With HSE06@PBE, we obtain for the (010) surface of ordered Ga0.5Al0.5As (Cm) (slab thickness = 8.0 Å) a computed band gap of 2.3 eV.
With HSE06@PBE, we obtain for the (010) surface of Al4As3Sb (Cm) (6.2 Å film) a computed band gap of 0.9 eV.
Calculations on the (001) surface of rock-salt sodium fluoride (slab thickness = 9.3 Å) with revPBE+D3(BJ) yield a computed band gap of 5.7 eV. Experimentally, bulk NaF (Fm-3m) has a band gap of 11.5 eV (approximate value).
With HSE06@PBE, we obtain for a sheet of Ge2SSe (P21/m) (4 layers) a computed band gap of 1.6 eV. Experiment gives bulk Ge2SSe (alloy, Pnma) a band gap of 1.28 eV (optical absorption).
With WC, we obtain for the (110) surface of BiAuNi2 (Fm-3m) (slab thickness = 8.9 Å) a computed band gap of 0.0 eV.
With GW (G0W0@PBEsol), we obtain for TiTl2F6 (P-3m1) a computed band gap of 7.3 eV.
With AM05, we obtain for the (11-20) surface of In2NAs (P3m1) (slab thickness = 7.7 Å) a computed band gap of 0.5 eV.
Calculations on the (110) surface of Rb3BrI2 (P4/mmm) (slab thickness = 6.0 Å) with vdW-DF-C09 yield a computed band gap of 3.7 eV.
With optB86b-vdW, we obtain for a 2D form of VAlSe4 (P2/m) (layer number N = 1) a computed band gap of 0.0 eV.
With r2SCAN+D4, we obtain for a 2D form of Al3BN4 a computed band gap of 3.4 eV.
Calculations on the (001) surface of rock-salt indium(II) telluride (slab thickness = 18.9 Å) with r2SCAN+SOC yield a computed band gap of 0.0 eV. In the lab, bulk InTe (I4/mcm) shows a band gap of 0.22 eV (polycrystal, optical absorption).
Calculations on the (11-20) surface of ordered AlP0.4As0.6 (R3m) (slab thickness = 6.0 Å) with GGA-PBE yield a computed band gap of 0.4 eV.